Calculated properties

Q: What does PET-OMat-S (machine-learned potential) give for monoclinic ordered InTe0.125Se0.125S0.75 [Cm] (-1.5% equibiaxial strain in (010))?
A: The volume is 27 Å³/atom.

Task: estimate the r2SCAN result for tetragonal PbTi2SnO6 [P4/mmm].
Answer: volume 12 Å³/atom

Q: What does PBE give for Ga4AlAsPSb3 [P1]?
A: The volume is 27 Å³/atom.

Q: What does PBEsol give for cubic BZO (R3m symmetry prior to optimization)?
A: The volume is 15 Å³/atom.
When it is measured, the volume is 14.73 Å³/atom (diffraction).

Task: estimate the PBEsol result for rhombohedral KNbO3 [R3m] (at 2 GPa).
Answer: volume 13 Å³/atom
As measured, KNbO3 (P4mm) at ambient pressure has a volume of 12.98 Å³/atom (diffraction).

Q: What does PBEsol give for tetragonal NaKNiF4 [I4mm] (-1.2% equibiaxial strain in (001))?
A: The volume is 14 Å³/atom.

Task: estimate the r2SCAN result for tetragonal ordered Zr0.5Ti0.5N [P4/mmm] (+1.5% uniaxial strain parallel to [001]).
Answer: volume 11 Å³/atom

Task: estimate the PBEsol result for orthorhombic silicon dioxide [Fddd] (-0.5% equibiaxial strain in (001)).
Answer: volume 14 Å³/atom
Experiment gives unstrained SiO2 (P3221) a volume of 12.56 Å³/atom (diffraction).

Q: What does PBEsol give for FePtNi2 [Cmmm]?
A: The volume is 12 Å³/atom.

Q: What does PBE+U give for monoclinic Li2Mn3AsO8 [C2/m]?
A: The volume is 11 Å³/atom.

Task: estimate the MEAM (force field) result for trigonal MnCo2 [P-3m1].
Answer: volume 11 Å³/atom

Q: What does LDA give for hexagonal ordered ZnBr1.5I0.5 [P-6m2]?
A: The volume is 29 Å³/atom.

Q: What does PBE give for trigonal VTa2NbN4 [P3m1]?
A: The volume is 13 Å³/atom.

Q: What does PBEsol give for ZrSiO4 [P-4m2]?
A: The volume is 10 Å³/atom.
Experiment gives ZrSiO4 (I41/amd) a volume of 10.90 Å³/atom (diffraction).

Q: What does PBEsol give for trigonal ordered Ta0.5Nb0.5N [P3m1] (+1% uniaxial strain parallel to [11-20])?
A: The volume is 10 Å³/atom.

Task: estimate the PBEsol result for orthorhombic ThGa [Cmcm].
Answer: volume 25 Å³/atom
As measured, ThGa (Pnma) has a volume of 25.58 Å³/atom (diffraction).